compound & symmetry & system & expt. & theory & remark & static permittivity \\
\hline
indium fluoride & No. 221 & - & - & PBE & - & 6 \\
ordered MoSe₁.₅Te₀.₅ & No. 156 & biaxially strained by -1.2% in the (0001) plane & - & PBE+D3(BJ) & doubtful & 16 \\
B1 calcium telluride & - & - & - & r²SCAN+D3(BJ)-ATM & - & 11 \\
sodium octafluoroprotactinate(V) & No. 139 & +1.2% axial strain in the [001] direction & - & PBEsol & - & 7 \\
CaC2-type barium peroxide & - & biaxially strained by -1.6% in the (100) plane & unstrained BaO2 (C11, I4/mmm): static permittivity 10.7 (at 2 MHz) & PBEsol & - & 15 \\
tetragonal hafnium oxide & - & +3% axial strain in the [001] direction & unstrained HfO2 (phase not stated): static permittivity 25 (bulk value) & PBEsol & doubtful & 103 \\
rock-salt silver chloride & No. 225 & -1.5% axial strain in the [001] direction & unstrained AgCl (Fm-3m): static permittivity 11.2 (298 K) & r²SCAN+D4 & - & 10 \\
Si & I-43m & +2.4% uniaxial strain along [001] & unstrained Si (Fd-3m): static permittivity 11.8 (298 K) & PBE & - & 12 \\
ordered Sc₀.₆In₀.₂Al₀.₂N & No. 8 & - & - & r²SCAN & - & 42 \\
TeSO6 & R-3 & - & - & PBEsol & - & 22 \\
rock-salt lithium bromide & - & +5.4% shear deformation between [001] and [110] & unstrained LiBr (Fm-3m): static permittivity 13.2 (table mostly at 300 K) & PBE & - & 18 \\
scandium nitride & No. 216 & with the lattice vectors of GaN & ScN (Fm-3m): static permittivity 29.5 (film, spectroscopic ellipsometry) & PBEsol & - & 12 \\
Cs2NaYF6 & Fm-3m & - & - & LDA & - & 8 \\
CuAu-ordered Al₀.₅Ga₀.₅As & No. 115 & biaxially strained by -1.5% in the (110) plane & - & PBE & doubtful & 14 \\
aluminum hydride & No. 167 & biaxially strained by -0.75% in the (101̄0) plane & - & PBEsol & - & 13 \\
B3 zinc oxide & - & - & ZnO (P63mc): static permittivity 8.84 (300 K, for longitudinal acoustic mode) & PBEsol & doubtful & 11 \\